First-principles data

Formula  Symmetry  Case  Method  Result
CsHf$_{12}$Sb$_{6}$P$_{6}$Te$_{3}$  #157  -  a learned potential, on slabs that it relaxed and DFT didn't  weighted surface energy ⟨γ⟩ from the Wulff construction (slabs optimised with an ML potential, not with DFT) 0.49 J/m2; relative area of the predominant {hkl} family on the equilibrium crystal shape (ECS), from MLIP-optimized slabs without DFT reoptimization 67 %; equilibrium morphology flatness from MLFF-optimised slabs without DFT re-optimisation 4; equilibrium crystal shape (ECS) elongation from MLFF-relaxed slabs without DFT relaxation 1; Wulff shape sphericity (MLIP-relaxed slabs, no DFT relaxation) 0.67
SrCdS2  R-3m  -  r2SCAN+rVV10  formation energy per atom -1.58 eV per atom
Ba$_{2}$Sr$_{2}$NiFeMo$_{2}$O$_{12}$  #47  -  r2SCAN  site magnetic moment (max.) 3.74 μB; saturation magnetisation μ_0M_s 0.09 T; abs((N_↑ − N_↓)/(N_↑ + N_↓)) at E$_{F}$ 100 %; magnetic energy difference ΔE = E$_{other}$ − E$_{FM}$ (lowest-energy other order) -11 meV per magnetic atom
CsMgBi  #62  -  G0W0@r2SCAN (with r2SCAN's spin-orbit coupling added)  computed lowest direct energy gap at the G0W0 level including spin–orbit interaction 0.43 eV; computed energy of the minimum direct gap above E$_{g}$ in G₀W₀ with SO coupling 0.00 eV
Cu$_{2}$ZnSnSeS$_{3}$  #1  -  r2SCAN  total magnetic moment per atom 0.00 Bohr magnetons per atom
Cs2CaCl4  Pbam  -  a hybrid's calculation of manganese's light (HSE06 ΔSCF on r2SCAN+U's structure, scaled to measurement)  E$_{em}$(Mn²⁺) 2.01 eV
NaPb2NdTi4O12  Pm  -  r2SCAN  modulus of elasticity in shear 49 GPa; modulus of elasticity in tension 129 GPa
Lu6Zr21C26  Fm-3m  neutral C vacancy  r2SCAN  vacancy formation energy of the most electronegative element 0.63 eV; change in total supercell magnetisation on introducing a vacancy 0.06 μB
LiZr$_{2}$N$_{3}$  #12  -  r2SCAN  high-frequency dielectric constant ε$_{∞}$ (r2SCAN) 9.21
Rb$_{2}$MgSe$_{2}$  #72  -  r2SCAN+rVV10  formation energy per atom -1.46 eV per atom
CuHgSiPS2  C2221  -  HSE06  formation energy per atom -0.39 eV per atom
NaScMg2Hf2  P-6m2  -  r2SCAN+rVV10  formation energy per atom 0.13 eV per atom